Computed values

We ran DFT (r2SCAN) on the Sr3Ga2O6 (100) surface in Cmc21 and found that its surface energy is 0.8 J/m2.

When Ga2AlN3 in Cmc21 is calculated with hybrid DFT (HSE06), the calculated band gap is 3.9 eV. In the lab, Ga2AlN3 (alloy, P63mc) shows a band gap of 4.09 eV (film, photoluminescence peak).

When the SrRhBi (101) surface in Pnma is calculated with DFT (r2SCAN), the work function is 2.6 eV.

When TmRhGe in Pnma is calculated with DFT (r2SCAN), the volume is 18 Å³/atom.

We ran hybrid DFT (HSE06) on Zn2TeS in P-4m2 and found that its calculated least direct gap is 1.88 eV, its calculated band gap with spin-orbit coupling is 1.63 eV, its density is 4.97 g/cm³ and its energy above competing phases is 66 meV/atom. Experiment gives ZnS0.5Te0.5 (alloy) a band gap of 2.36 eV.

We ran PBEsol, with HSE06's band energies on osarsite (OsAsS) and found that its acoustic phonons' share of the holes' resistance, to the nearest 5% is 5 %, its momentum relaxation time of holes is 27 fs, its hole mobility from full matrix elements, along the best axis is 60 cm²/(V s), its size of the Seebeck coefficient with 10¹⁸ holes per cm³, by that model is 510 μV/K, its holes' density-of-states mass on HSE06's bands is 1.50 mₑ and its weighted hole mobility, the mobility times the density-of-states mass to the power 3/2 is 70 cm²/(V s).

When ZrTi3N3 in R3m is calculated with DFT (r2SCAN) (remark: the magnetic order is undecided), the net magnetic moment is 0.0 μB/atom.

When the (103) surface of HoFe2B2 in I4/mmm is calculated with DFT (r2SCAN), the surface energy is 2.1 J/m2.